DFT results

DFT-PBE run on FeSi (space group P2_13), in the unit cell of RuSi finished: net moment = 0.52 μB per atom [expt.: unstrained FeSi (phase not stated): saturation moment per atom = 0.1 μB (5 K, disordered alloy, per Fe atom, magnetisation measurements)]
DFT-PBE run on H3KTi (space group Pm-3m), in the unit cell of KVH3 finished: net moment = 0.00 μB per atom
PBE+U run on Cr2O5Sn (space group Cmc2_1) finished: net moment = 0.75 μB per atom
DFT-PBEsol run on CoFe (space group Cmmm) finished: net moment = 2.14 μB per atom [expt.: CoFe (CuZn type, Pm-3m): saturation moment per atom = 2.35 μB (0 K, ordered state)]
DFT-PBEsol run on MnCoNiAl (space group P4mm) finished: net moment = 1.14 μB per atom [expt.: MnCoNiAl (alloy, Pm-3m): saturation moment per atom = 1.225 μB (magnetometry)]
vdW-DF-cx run on BiCaFeO6Pb (space group F-43m) finished: net moment = 0.29 μB per atom
DFT (LDA) run on AgMn3Zn4 (space group Cmmm), in the unit cell of Mn3CuZn4 finished: net moment = 0.93 μB per atom
vdW-DF-cx run on ordered TiCl1.5I1.5 (space group Pm) finished: net moment = 0.00 μB per atom
DFT-PBE run on AlLa2MnO6 (space group P4/mmm) finished: net moment = 0.34 μB per atom
DFT-PBE run on FeNb4Si (space group P4/mcc) finished: net moment = 0.00 μB per atom
DFT-r2SCAN run on SrMnO3 (space group Pm-3m), at 4.5 GPa finished: net moment = 0.60 μB per atom
TPSS run on O6SrTi3 (space group R32) finished: net moment = 0.20 μB per atom
optB86b-vdW run on Cl2Fe (space group C2/m) (remark: not the ground state) finished: net moment = 0.00 μB per atom [expt.: Cl2Fe (R-3m): saturation moment per atom = 1.467 μB (single crystal, in a saturating field, 4.2 K, saturation magnetisation above the metamagnetic transition)]
DFT-r2SCAN run on Co (space group Fm-3m) finished: net moment = 1.80 μB per atom [expt.: saturation moment per atom = 1.7 μB (fcc, approximate value)]
DFT-PBE run on CoRu3 (space group Immm) finished: net moment = 0.30 μB per atom
DFT-PBE run on Sr2RuZrO6 (space group I4/m) finished: net moment = 0.20 μB per atom